Calculated properties

We ran r2SCAN meta-GGA on orthorhombic WVZrSi₆ [Fmm2, orthorhombic] and found that its calculated band gap is 0.00 eV.
When layered perovskite dirubidium manganese tetrafluoride is calculated with AM05 (remark: not the ground state), the calculated band gap is 1.64 eV.
We ran HSE06+D3 on orthorhombic CSe [Pnma, orthorhombic] (at 0.5 GPa) and found that its calculated band gap is 3.87 eV.
When orthorhombic AgZnAsO₄ [Cmcm, orthorhombic] is calculated with HSE06 hybrid DFT, the calculated band gap is 2.39 eV.
We ran HSE12s on tetragonal BaTeS₂ [P4mm, tetragonal] and found that its calculated band gap is 0.00 eV.
When CaNi2AgZn2 [P-3m1] (on the lattice of CaAu2AgZn2) is calculated with PBEsol+DMFT, the calculated band gap is 0.00 eV.
When tetragonal AlTlCu₂Te₄ [I4̄2m, tetragonal] is calculated with TASK, the calculated band gap is 0.00 eV.
We ran HISS on monoclinic HgCu₂GeS₂Te₂ [C2, monoclinic] (-1% biaxial strain in the (010) plane) and found that its calculated band gap is 1.16 eV.
When rhombohedral Hg₂Cd₃Se₂Te₃ [R3m, rhombohedral] is calculated with DFT (PBEsol), the calculated band gap is 0.00 eV.
When Ta2VMnCo2 [C2/m] is calculated with rVV10, the calculated band gap is 0.00 eV.
We ran r2SCAN+SOC on monoclinic RhV [P2/m, monoclinic] (+1% biaxial strain in the (001) plane) and found that its calculated band gap is 0.00 eV.
We ran PBEsol+DMFT on trigonal MoBr₆ [P3̄1m, trigonal] and found that its calculated band gap is 0.20 eV.
When TaFeRh2 [P4/mmm] (on the lattice of TaRuRh2) is calculated with BEEF-vdW, the calculated band gap is 0.00 eV.
When monoclinic HgCd₂SeTe₂ [Cm, monoclinic] (+1.12% shear strain between [001] and [010]) is calculated with DSH, the calculated band gap is 1.03 eV.
We ran r2SCANh on cubic Ta₂NaRbO₆ [Fm3̄m, cubic] (on the lattice of KNaTa2O6) and found that its calculated band gap is 3.45 eV.
When trigonal CuCo₂Nb₃ [P3̄m1, trigonal] (+2% uniaxial strain along [11-20], other dimensions held) is calculated with HISS, the calculated band gap is 0.00 eV.
When Pt2AuZn [Pmm2] (on the lattice of Pt2CuZn) is calculated with HSE06 hybrid DFT, the calculated band gap is 0.00 eV.
When tetragonal GaAg₃Ca [I4mm, tetragonal] (on the lattice of SrAg3Ga) is calculated with DFT (PBEsol), the calculated band gap is 0.00 eV.
When monoclinic CoAuNa₂O₄ [Cm, monoclinic] (+1.5% biaxial strain in the (100) plane, other dimensions held) is calculated with WC, the calculated band gap is 0.57 eV.
When cubic AlB₃N₄ [P4̄3m, cubic] (+1.5% uniaxial strain along [111]) is calculated with HSE06 hybrid DFT, the calculated band gap is 4.98 eV.
We ran HSE06 hybrid DFT on Mg2Sn4BiAs3 [Cm] and found that its calculated band gap is 0.00 eV.
When zircon (ZrSiO₄) is calculated with DFT (PBEsol), the calculated band gap is 4.70 eV. Experiment gives it a band gap of 7.1 eV (estimate from synchrotron-excited luminescence spectra).
When tetragonal InZnAgMn [P4mm, tetragonal] (-1.5% uniaxial strain along [110]) is calculated with HSE06 hybrid DFT (remark: doubtful: it relaxed to a cell whose proportions differ from the given one's by over 8%), the calculated band gap is 0.00 eV.
When orthorhombic AlScN₂ [Pmc2₁, orthorhombic] (+1.5% uniaxial strain along [010]) is calculated with DFT-LDA, the calculated band gap is 1.37 eV.